Q: What does PBE give for Sc2O3 (R-3c) (using the In2O3 cell parameters)?
A: The mean distance to the closest neighbouring atom is 2.163 angstrom and the ⟨d⟩ from the Sc site to its 6 NNs is 2.221 angstrom.

Q: What does PBE+D3(BJ) give for P2Se3 (P2_1/c)?
A: The formation energy from the elements is 0.0 eV/atom.

Task: estimate the PBEsol result for InGaP2 (P3m1) (-3% uniaxial strain along [1-100], other dimensions held).
Answer: computed energy gap 0.5 eV
As measured, unstrained Ga0.5In0.5P (alloy, F-43m) has a band gap of 1.98 eV.

Q: What does CHGNet 0.3.0 (machine-learned potential) give for alpha-rhombohedral B (strained +2.4% in shear between [1-100] and [0001])?
A: The E_strained − E_unstrained is 1.334 meV per atom and the σ_shear is 2.224 GPa.

Q: What does PBE+D3(BJ) give for Sb2S3 (Pnma) (-1.5% uniaxial deformation along [010])?
A: The volume is 23 Å³ per atom.
In experiments on unstrained Sb2S3 (Pnma), the volume is 24.16 Å³/atom (diffraction).

Q: What does LDA give for GaS (Fm-3m)?
A: The near-Fermi-level density of states (DOS, window half-width ≈ 0.2 eV) is 0.413 states/eV per atom and the average band velocity magnitude at E_F is 8.953 10⁵ m/s.

Q: What does PW91 give for CdMn4P4S (I4/mmm)?
A: The magnetic moment per atom is 1.2 μB/atom.

Q: What does PBEsol+D3(BJ) give for gray tin (Sn)?
A: The near-Fermi-level density of states (DOS, window half-width ≈ 0.2 eV) is 0.049 states/eV per atom.